First-principles data

At the PBEsol level, P-phase NaNbO3 [Pbcm] shows a volume of 12 Å³/atom. Measurements on it find a volume of 11.88 Å³/atom (diffraction).

At the r2SCAN+D4 level, the potassium mercury tin sulfide K<sub>2</sub>Hg<sub>3</sub>Sn<sub>2</sub>S<sub>8</sub> [Aea2] shows a volume of 28 Å³/atom. As measured, it has a volume of 27.20 Å³/atom (293 K, diffraction).

At the optB88-vdW level, the Ce-Al compound Ce<sub>3</sub>Al [P6<sub>3</sub>/mmc] shows a volume of 26 Å³/atom. Experiment gives it a volume of 29.27 Å³/atom (diffraction).

At the rev-vdW-DF2 level, the barium lanthanum indium selenide BaLa<sub>2</sub>In<sub>2</sub>Se<sub>7</sub> [Pbam] shows a volume of 28 Å³/atom.

According to r2SCAN, the lithium copper titanium sulfide LiCu<sub>3</sub>TiS<sub>4</sub> [P-43m] has a volume of 18 Å³/atom.

According to B3LYP, the barium mercury selenide BaHgSe<sub>2</sub> [Pmc2<sub>1</sub>] has a volume of 34 Å³/atom. When it is measured, the volume is 30.76 Å³/atom (153 K, diffraction).

At the BLYP level, Ni31Si12 [P321] shows a volume of 12 Å³/atom. Measurements on it find a volume of 11.01 Å³/atom (diffraction).

At the LDA level, the Lu-In compound Lu<sub>5</sub>In<sub>3</sub> [P6<sub>3</sub>/mcm] shows a volume of 25 Å³/atom.

At the r2SCAN0 level, D022 Ni<sub>3</sub>V shows a volume of 11 Å³/atom. When it is measured, the volume is 11.31 Å³/atom (diffraction).

At the vdW-DF3-opt2 level, the manganese boride MnB<sub>4</sub> [P2<sub>1</sub>/c] shows a volume of 7 Å³/atom. As measured, MnB4 (C2/m) has a volume of 7.33 Å³/atom (diffraction).

At the LDA level, the lead copper oxide PbCu<sub>2</sub>O<sub>2</sub> [C2/c] shows a volume of 14 Å³/atom. In experiments on it, the volume is 15.08 Å³/atom (diffraction).

According to r2SCAN+U, at 300 K with vibrations, Mn<sub>5</sub>Si<sub>3</sub>O<sub>12</sub> [Ia-3d] has a volume of 11 Å³/atom. Measurements on it find a volume of 10.40 Å³/atom (diffraction).